When Ba<sub>2</sub>GaNbO<sub>6</sub> (P-3m1) is calculated with r²SCANh, the cell volume per atom is 13.5 Å³ per atom. When Bi<sub>2</sub>Sn<sub>2</sub>Se<sub>2</sub>S<sub>3</sub> (Pnma) is calculated with r²SCAN+rVV10, the cell volume per atom is 26.3 Å³ per atom. When NaBaMn<sub>2</sub>O<sub>6</sub> (P6<sub>3</sub>/mmc) is calculated with r²SCAN+U, the cell volume per atom is 12.1 Å³ per atom. When BaSrScNbO<sub>6</sub> (P4<sub>2</sub>/m) is calculated with hybrid DFT (HSE06), the cell volume per atom is 13.5 Å³ per atom. We ran DFT (r2SCAN) on Zn<sub>2</sub>Ni<sub>3</sub>SbO<sub>8</sub> (R-3m) and found that its cell volume per atom is 10.7 Å³ per atom. We ran r²SCAN+rVV10 on Zr<sub>3</sub>N<sub>3</sub>I<sub>2</sub>Cl<sub>2</sub> (P1) and found that its cell volume per atom is 22.9 Å³ per atom. Measurements on Cu2ZnGeSe4 (I-42m) find a volume of 21.73 Å³/atom (diffraction). We ran HSEsol on primitive mixed CuAu Cu<sub>2</sub>ZnGeSe<sub>4</sub> and found that its cell volume per atom is 21.3 Å³ per atom. We ran HSEsol on KAu<sub>3</sub>S<sub>2</sub> (P6<sub>3</sub>mc) and found that its cell volume per atom is 27.8 Å³ per atom. When Al4CO4 (Cmc21) is measured, the volume is 12.46 Å³/atom (diffraction). When Al<sub>4</sub>CO<sub>4</sub> (I-4) is calculated with DFT (r2SCAN), the cell volume per atom is 11.7 Å³ per atom. When KAu<sub>3</sub>Zn<sub>2</sub> (P6/mmm) is calculated with DFT (r2SCAN), the cell volume per atom is 20.6 Å³ per atom. When BaBi<sub>2</sub>O<sub>4</sub> (C2/m) is calculated with DFT (r2SCAN), the cell volume per atom is 17.2 Å³ per atom. When K<sub>2</sub>CuO<sub>2</sub> (Immm) is calculated with r²SCAN+rVV10, the cell volume per atom is 15.0 Å³ per atom.